Simulation summary

Experimentally, YCo3 (R-3m) has a saturation moment per atom of 0.38 μB (crystalline, average Co moment). YCo3 (R-3m) was studied in WC, where its net magnetic moment μ equals 0.87 μB per atom.
Li5NBr2 (Immm) (+3% biaxial strain in the (001) plane) was studied in HSE06 hybrid DFT, where its calculated smallest valence-to-conduction band gap at the same k-point equals 3.338 eV, its E_strained − E_unstrained equals 6.279 meV per atom and its average in-plane normal stress (+ tensile, − compressive) equals 1.942 GPa.
Cu₂AlBSe₄ (I4̄) was studied in r2SCAN meta-GGA, where its minimum optical phonon frequency ω_min at the Γ point (imaginary modes negative) equals 67.04 cm⁻¹.
Within HSE06+D3, C₂₀H₁₆Br₂ (P1̄) is found to have a unit cell dimension a of 4.423 Å, a cell parameter along the b axis of 7.515 Å, a c lattice constant of 12.50 Å, a mass density of 1.707 g/cm³, a ⟨d_NN⟩ of 1.180 Å and a shortest bond length from H to its first coordination sphere of 1.082 Å.
Within DFT (PBEsol), Ti₃Rh₆Fe₂Ir (C2/m) is found to have a calculated E_gap of 0.00 eV.
In the lab, Lu2Si2O7 (C2/m) at ambient pressure shows an optical gap of 7.15 eV (10 K, exciton peak in synchrotron VUV luminescence excitation). Within HSE06 hybrid DFT, C-type lutetium pyrosilicate (under 1.5 GPa) is found to have a calculated smallest valence-to-conduction band gap at the same k-point of 6.544 eV and a harmonic average of the effective mass of holes over crystal directions of 2.494 m₀.
Within r2SCAN meta-GGA, Ta₂CrZn (P4/mmm) is found to have a calculated E_gap of 0.00 eV.
C₄H₁₂Si (Pnma) was studied in DD-PBE0, where its calculated E_gap equals 9.55 eV.
Within WC, Cs₄Cu₂PBi (Amm2) (remark: doubtful: it includes the strain energy of another functional's geometry) is found to have a formation energy per atom of -0.27 eV/atom.
HfPd2In (P4/mmm) (-0.75% uniaxial strain along [100]) was studied in DFT (PBEsol), where its volume equals 17.7 Å3/atom.
Within DFT (PBEsol), Mn₄Co₂GaSi (P4̄m2) (-1.2% biaxial strain parallel to (001)) (remark: doubtful) is found to have a volume of 10.9 Å3/atom.
Within DFT (PBEsol), HfZr₃Pb₂As₂ (P3m1) is found to have a formation energy per atom of -0.68 eV/atom.
Within HSE06 hybrid DFT, Nb₄Cu₃ (P6/mmm) is found to have a volume of 15.2 Å3/atom.
FePt₃Ni₈ (P2/m) (-3% biaxial strain parallel to (100)) was studied in SevenNet-l3i5 (machine-learned potential), where its E_strained − E_unstrained equals 20.63 meV per atom and its average in-plane normal stress (+ tensile, − compressive) equals -9.205 GPa.
Ba₂MnB₂O₆ (C2/m) (FM state) was studied in MS1, where its maximum local spin moment equals 4.575 Bohr magnetons.
Experimentally, Ar (solid, Fm-3m) at ambient pressure has an electron mass of 0.45 m_e (from Wannier series of CH3I impurity, impurity exciton spectra). Ar (Fm-3m) (at 4.5 GPa) was studied in HSE06+D3, where its average electron effective mass equals 0.48 m₀.